Task: estimate the DFT-PBEsol result for tetragonal O6SnSr2Zr (space group I4/m, no. 87) ((001) in-plane biaxial strain of +2.25%, no out-of-plane cell relaxation) (remark: doubtful).
Answer: hole mass (harmonic mean over directions) 2.139 m_e

Q: What does DFT-PBEsol give for GaAl2PAs2 (space group P3m1) (at 4.5 GPa)?
A: The calculated smallest direct gap is 1.644 eV.

Task: estimate the GFN1-xTB (tight binding) result for tetragonal Se8Ti3Zr (space group P-4m2, no. 115) (remark: doubtful: so small a gap may close between the k-points).
Answer: calculated band gap 0.02 eV

Q: What does DFT-PBE give for orthorhombic CdS3Zn2 (space group Imm2, no. 44) (ε_biax = -0.5% in the (100) plane)?
A: The energy relative to the unstrained cell is 0.628 meV/atom and the mean in-plane stress, positive in tension is -0.591 GPa.

Q: What does DFT-PBEsol give for trigonal Al2In3N6Sc (space group P31m, no. 157)?
A: The volume is 13.5 Å³ per atom.

Q: What does revPBE give for cubic palladium monosilicide (PdSi) (space group P213, no. 198) (constrained to the CoSi lattice)?
A: The density of states within about 0.2 eV of the Fermi level is 0.300 states/eV per atom.

Task: estimate the PET-MAD-S 1.6 (machine-learned potential) result for rhombohedral Mg5S4Se (space group R3m, no. 160).
Answer: elastic constant C44 17.07 GPa

Q: What does PET-OMat-S+D3(BJ) (machine-learned potential) give for trigonal In4SSe3 (space group P3m1, no. 156) (remark: without LO-TO splitting)?
A: The top optical phonon is 256 cm⁻¹.

Task: estimate the DFT-PBEsol result for monoclinic GeN4Si2 (space group P21/m, no. 11) (ε_biax = -2% in the (001) plane).
Answer: mean in-plane stress, positive in tension -8.662 GPa

Task: estimate the DFT-r2SCAN result for tetragonal Hf2O7Pb3 (space group I4/mmm, no. 139) (at 1.5 gigapascals).
Answer: volume 14.7 Å³ per atom

Q: What does rev-vdW-DF2 give for monoclinic AsPPt2Se6 (space group Cm, no. 8)?
A: The density of states within about 0.2 eV of the Fermi level is 0.570 states/eV per atom.

Experimentally, In0.5Ga0.5N (alloy, wurtzite, P63mc) has a band gap of 1.75 eV (film, 295 K, optical absorption).
Q: What does PBE0@PBE give for orthorhombic GaInN2 (space group Pmn21, no. 31) (ε_biax = -1% in the (001) plane)?
A: The calculated band gap is 1.99 eV.

Q: What does HSE06@PBE give for K3TeF (space group Pm-3m) (+1.2% biaxial strain in the (001) plane)?
A: The calculated band gap is 3.25 eV.

Task: estimate the DFT-PBE result for tetragonal AlGaIn2P4 (space group P-42m, no. 111).
Answer: bulk modulus 69 GPa

Measurements on ZnS (zincblende, F-43m) find a band gap of 3.85 eV (19 K, measured value quoted from literature).
Q: What does WC give for hexagonal zinc sulfide (ZnS) (space group P63/mmc, no. 194)?
A: The calculated smallest direct gap is 1.870 eV.

Experimentally, SnO2 (rutile, P42/mnm) has an electron mass of 0.24 m_e.
Task: estimate the DFT-PBEsol result for anatase-type tin dioxide.
Answer: mean electron mass 0.21 electron masses

Task: estimate the DFT-PBE result for rhombohedral C4Hf3Nb (space group R-3m, no. 166).
Answer: volume 12.2 Å³ per atom

Q: What does PET-MAD-S 1.6 (machine-learned potential) give for orthorhombic CuGaSTe (space group Aem2, no. 39)?
A: The volume is 22.9 Å³ per atom.

Q: What does DFT-PBEsol give for WMoN2 (space group Imm2) (+1.6% biaxial strain in the (010) plane)?
A: The density of states within about 0.2 eV of the Fermi level is 0.418 states/eV per atom, the energy relative to the unstrained cell is 10.86 meV/atom and the mean in-plane stress, positive in tension is 10.84 GPa.

Task: estimate the PET-MAD-S 1.6 (machine-learned potential) result for trigonal Ge11Sn (space group P3m1, no. 156).
Answer: bulk modulus 57 GPa

Q: What does LAK give for monoclinic CO6Si2 (space group C2, no. 5)?
A: The hole mass (harmonic mean over directions) is 2.748 m_e.

Task: estimate the DFT-PBE result for a free-standing 2D crystal of SSe3Zr2 (strained +3% along both in-plane axes).
Answer: hole mass (harmonic mean over directions) 0.199 m_e

Task: estimate the DFT-r2SCAN result for AuLi3 (space group Pm-3m).
Answer: density of states within about 0.2 eV of the Fermi level 0.308 states/eV per atom

Task: estimate the PET-MAD-S 1.6+D3(BJ) (machine-learned potential) result for monoclinic Al2AsBN4 (space group Cm, no. 8).
Answer: energy of formation -0.67 eV per atom